CrMoO₆, nanosheet, under an in-plane biaxial strain of -0.5% / hybrid DFT (HSE06) / calculated bandgap energy 2.4 eV
TiO₂ (titania) (Fm3̄m), in the HfO₂ lattice / optB88-vdW / calculated bandgap energy 0.9 eV [measured: unstrained TiO2 (anatase, I41/amd): band gap 3.3 eV (298 K, stated as direct)]
CsKH6PbO6 (R3) / DFT (PBEsol) / calculated bandgap energy 2.1 eV
HfGeO₄ (hafnium germanate) (P4̄2₁m) / hybrid DFT (HSE06) / calculated bandgap energy 4.1 eV
TiGe2N4 (R3m), on the lattice of SnGe2N4 / DFT (PBE) / calculated bandgap energy 1.0 eV
Al₂BN₃, nanosheet, under an in-plane biaxial strain of +2% / DFT (LDA) / calculated bandgap energy 3.2 eV
PbV₂O₆ (lead metavanadate) (C2/m) / r2SCAN+rVV10 / calculated bandgap energy 2.3 eV [measured: PbV2O6 (Pnma): band gap 2.6 eV]
Nb₄TaC₂N₃ (P6̄m2) / DFT (PBEsol) / calculated bandgap energy 0.0 eV
Ga₂NAs (P3m1), -2.4% biaxial strain parallel to (0001) / DFT (r2SCAN) / calculated bandgap energy 0.0 eV
AlBN₂ (R3m), under biaxial strain of +1% in the (0001) plane, other dimensions fixed / GW (G0W0@PBE) / calculated bandgap energy 4.6 eV
LaTi₂BiO₆ (Cm) / DFT (r2SCAN) / calculated bandgap energy 0.0 eV
ScGaN2 (R-3m), +1% biaxial strain in the (0001) plane / PW91 / calculated bandgap energy 1.5 eV
HgIn (R3̄m), -0.75% biaxial strain parallel to (0001) / rSCAN / calculated bandgap energy 0.0 eV [measured: unstrained HgIn (R-3m): band gap 0 eV (a metal, no gap)]
TiSiN₂O (Cm) / DFT (LDA) / calculated bandgap energy 1.9 eV
CdZn3S2Te2 (Cmm2), +2% biaxial strain in the (010) plane / DFT (PBEsol) / calculated bandgap energy 0.7 eV
Ga₄Se₃S, nanosheet, under an in-plane biaxial strain of -0.5% / SCAN / calculated bandgap energy 2.7 eV